DFT results

Cu3Pd13S7 [No. 160] by DFT-r2SCAN -> modulus of rigidity 42 GPa, E-modulus 115 GPa
InGa2N3 [No. 36] by DFT-HSE06 -> theoretical minimum direct energy gap 2.16 eV, theoretical Eg^SOC 2.16 eV
Al2Te4O11 [No. 14] by r²SCAN+D4 -> net magnetic moment μ 0.00 μ_B/atom
AgZn2InPo4 [I-42m] by r²SCAN+rVV10 -> bulk modulus K 42 GPa
Ru4Ir3(0001) surface [No. 166] by DFT-r2SCAN -> surface energy γ 2.57 J/m2
Ca3Ru4Ga4 [No. 217] by DFT-r2SCAN -> net magnetic moment μ 0.00 μ_B/atom
Li2ZnF4 [No. 12] by DFT-r2SCAN -> depth of the hole polaron level 3.59 eV, self-trapping energy EST of a hole 1.62 eV, activation energy for hole hopping 0.555 eV
Rb2NaAu2 [No. 71] by DFT-r2SCAN -> calculated density 5.40 g/cc, cohesive energy per atom 2.13 eV atom⁻¹, D(EF) 0.28 per eV per atom
ScPd2In2(11-20) surface [No. 164] by DFT-r2SCAN -> workfunction 4.02 eV
K2AsH [No. 63] by DFT-HSE06 -> theoretical VBM–CBM gap 1.85 eV
Ba2ZrN2 [P-3m1] by r²SCAN+rVV10 -> net magnetic moment μ 0.00 μ_B/atom
spinel CdIn2S4 by r²SCAN+rVV10 -> formation energy per atom -0.82 eV atom⁻¹
Sc4Ga2O9 [No. 14] by DFT-r2SCAN -> cell volume per atom 11.8 Å³ per atom
Cs4HfSe4 [No. 121] by r²SCAN+rVV10 -> theoretical VBM–CBM gap 3.10 eV
Li2TeS3 [No. 14] by DFT-HSE06 -> theoretical VBM–CBM gap 1.80 eV; vs experimental value: band gap 1.95 eV (powder, diffuse reflectance)
Gd3Si2O8Br [No. 46] by DFT-HSE06 -> theoretical minimum direct energy gap 5.66 eV, theoretical Eg^SOC 5.46 eV
Sc5Sb2Te [No. 62] by r²SCAN+rVV10 -> bulk modulus K 81 GPa
Ca15CdAl24O52 [No. 160] by DFT-r2SCAN -> theoretical VBM–CBM gap 4.28 eV
Co3PbSn5(310) surface [No. 12] by DFT-r2SCAN -> workfunction 4.19 eV
WC-type VN [P-6m2] by DFT-PBEsol -> modulus of rigidity 281 GPa, E-modulus 670 GPa; vs experimental value: VN (NaCl type, Fm-3m): shear modulus 142 GPa, Young's modulus 357 GPa
Rh7Ir3 [No. 12] by DFT-PBEsol -> modulus of rigidity 195 GPa, E-modulus 487 GPa
Cd4Te6O13Cl6 [No. 2] by DFT-HSE06 -> theoretical VBM–CBM gap 4.66 eV
Y2Ir2Ge [Immm] by DFT-r2SCAN -> ΔE for the lowest-energy site swap of two unlike atoms 0.73 eV
YPtBi(100) surface [No. 216] by r²SCAN+rVV10 -> workfunction 3.84 eV